DFT results

At the r2SCAN level, Ca1 Mg14 Zr1 (P4/mmm, #123) shows a density of states within about 0.4 eV of the Fermi level of 0.542 states/eV per atom.
At the r2SCAN level, a Cr-on-Mn substitution in beta-MnO2 (1 in 8) shows a density of states within about 0.4 eV of the Fermi level of 0.085 states/eV per atom, a spin polarisation near the Fermi level of -69.95 %, a net spin moment of the cell of 1 μB and a largest spin moment on one atom of 2.394 μB.
According to r2SCAN, a neutral vacancy on the Ti sublattice (site 3 of 4) in Bi1 Nb1 Ti6 (Amm2, #38) (32-atom cell) has a density of states within about 0.4 eV of the Fermi level of 1.183 states/eV per atom.
According to PBEsol, a neutral vacancy on the In sublattice in In1 Sn4 Sr1 (Immm, #71) (24-atom cell) has a density of states within about 0.4 eV of the Fermi level of 0.438 states/eV per atom.
At the v2-sregTM level, a neutral vacancy on the Pt sublattice (4-fold site) in Al4 Ca2 Pd1 Pt3 (P-4m2, #115) (40-atom cell) shows a density of states within about 0.4 eV of the Fermi level of 0.465 states/eV per atom.
At the WC level, an Al-on-Ni substitution (site 1 of 2) in Ni2 P3 Zr2 (P-1, #2) (1 in 8) shows a density of states within about 0.4 eV of the Fermi level of 0.417 states/eV per atom.
According to TASK, 1T-TaS2 has a density of states within about 0.4 eV of the Fermi level of 0.438 states/eV per atom.
At the GAM level, D019 Fe3Sn shows a density of states within about 0.4 eV of the Fermi level of 0.740 states/eV per atom, a spin polarisation near the Fermi level of -57.79 % and a largest spin moment on one atom of 2.753 μB. Measurements on Fe3Sn (P63/mmc) find an ordered moment of 2.27 μB (single crystal, for Fe, 2 K, SQUID saturation magnetisation per Fe).